When the (101) surface of HfO2 (P42/nmc) (8.8 Å film) is calculated with HISS+SOC, the valence band maximum below the vacuum level is 8.4 eV.
When the (112̄0) face of MgHgBeS₃ (P3m1) (slab thickness = 3.9 Å) is calculated with r²SCAN, the valence band maximum below the vacuum level is 6.2 eV.
When the (100) face of CdHg₄Te₅ (Imm2) (slab thickness = 9.2 Å) is calculated with vdW-DF3-opt1 (remark: doubtful: the cells may differ in a second way, such as a distortion that only some of them made, so their differences needn't come from the stated change), the valence band maximum below the vacuum level is 5.1 eV.
We ran N12-SX on a sheet of AgGaP2S6 (C2) (2 layers) and found that its valence band maximum below the vacuum level is 6.4 eV.
When a 2D form of SiC (carborundum) (R3m) (1-layer slab) is calculated with rVV10, the valence band maximum below the vacuum level is 5.1 eV. As measured, SiC (phase not stated) has an ionisation energy of 6.46 eV (p-type; sum of electron affinity and band gap).
When the (100) surface of BeAg2SnS4 (I-42m) (7.9 Å film) is calculated with r²SCAN, the valence band maximum below the vacuum level is 5.5 eV.
We ran LDA on the (100) face of In₃GaP₄ (I4̄2m) (slab thickness = 8.7 Å) and found that its valence band maximum below the vacuum level is 5.4 eV.
When the (101̄1) face of ilmenite-type calcium metastannate (slab thickness = 4.5 Å) is calculated with TM, the valence band maximum below the vacuum level is 4.5 eV. As measured, CaSnO3 (Pnma) has an ionisation energy of 8.207 eV (film, 17 nm, in situ UPS).
When the (112̄0) face of CaMg₂AsSb (P3m1) (slab thickness = 13.5 Å) is calculated with LDA, the valence band maximum below the vacuum level is 4.5 eV.
We ran HSE06 on the (010) face of Cu₂ZnSiS₃Se (Cm) (slab thickness = 7.4 Å) and found that its valence band maximum below the vacuum level is 6.4 eV.
We ran PBEsol on the (100) face of CsAc₂F₇ (Cmmm) (slab thickness = 3.9 Å) and found that its valence band maximum below the vacuum level is 7.5 eV.
We ran r2SCAN+D4 on the (101) face of scheelite-type LiBiF₄ (slab thickness = 14.3 Å) and found that its valence band maximum below the vacuum level is 7.0 eV.
We ran PBEsol on the (010) face of Sr₂Zn₃O₅ (Immm) (slab thickness = 8.4 Å) and found that its valence band maximum below the vacuum level is 4.4 eV.
We ran HSE06 on a (010)-oriented film of BeZnSe₂ (t_film ≈ 8 Å, surface ∥ parent {110}_cubic, outermost Se → Te) and found that its valence band maximum below the vacuum level is 5.1 eV.
When the (11-20) surface of LaPtSbO6 (P312) (5.3 Å film) is calculated with vdW-DF2, the valence band maximum below the vacuum level is 6.6 eV.
We ran HSE12 on the (100) face of Na₃GaI₄ (I4/mmm) (slab thickness = 9.6 Å) and found that its valence band maximum below the vacuum level is 5.5 eV.
When the (100) face of perovskite YGaO₃ (Pnma) (slab thickness = 11.1 Å) is calculated with r2SCAN+D3(BJ)-ATM, the valence band maximum below the vacuum level is 6.5 eV.
We ran PBEsol on the (100) face of SrCl₄ (P1̄) (slab thickness = 20.3 Å) and found that its valence band maximum below the vacuum level is 7.3 eV.
We ran r2SCAN+D3(BJ) on the (010) face of Y₂S₃ (diyttrium trisulfide) (Pnma) (slab thickness = 5.7 Å) and found that its valence band maximum below the vacuum level is 5.9 eV.
When the (111) face of Cs₂PoI₆ (Fm3̄m) (slab thickness = 13.5 Å) is calculated with HSE06, the valence band maximum below the vacuum level is 6.5 eV.
We ran HSE12s on a 2D form of KSnFBr₂ (P2₁/m) (1-layer slab) and found that its valence band maximum below the vacuum level is 6.5 eV.
When the (100) face of CuIrS₂ (C2/m) (slab thickness = 11.7 Å) is calculated with PBEsol, the valence band maximum below the vacuum level is 4.0 eV.
When the (100) face of CsCdInP₂ (C2/m) (slab thickness = 13.7 Å) is calculated with PBEsol, the valence band maximum below the vacuum level is 3.7 eV.
We ran BLYP on the (010) face of RbVO₃ (rubidium metavanadate) (Pbcm) (slab thickness = 5.7 Å) and found that its valence band maximum below the vacuum level is 5.7 eV.
We ran PBEsol on the (010) face of InAlTe₃ (P2₁/c) (slab thickness = 8.1 Å) and found that its valence band maximum below the vacuum level is 5.4 eV.
When the (001) face of SrLa₂SnO₆ (P2₁/c) (slab thickness = 6.0 Å) is calculated with HSE06, the valence band maximum below the vacuum level is 6.2 eV.
We ran HISS on a sulfur-on-bromine substitution (S_Br) (next to 2 Th) in a sheet of SrThBr₆ (1/24 substitution) (remark: doubtful) and found that its valence band maximum below the vacuum level is 7.8 eV.
When a 2D form of HfZrS₂Se₂ is calculated with mBEEF, the valence band maximum below the vacuum level is 6.5 eV.
We ran HISS on the (010) face of RaMg₂S₃ (Immm) (slab thickness = 5.2 Å) and found that its valence band maximum below the vacuum level is 6.3 eV.
When the (001) face of BaMgO₂ (Pnma) (slab thickness = 6.0 Å) is calculated with TM, the valence band maximum below the vacuum level is 4.8 eV.
When a 2D form of PdSe₆I₂ (P1̄) (4 monolayers) is calculated with HSE06+D3, the valence band maximum below the vacuum level is 6.2 eV.
When a 2D form of CrGe₂F₆ (P1̄) (1-layer slab) is calculated with BEEF-vdW, the valence band maximum below the vacuum level is 4.1 eV.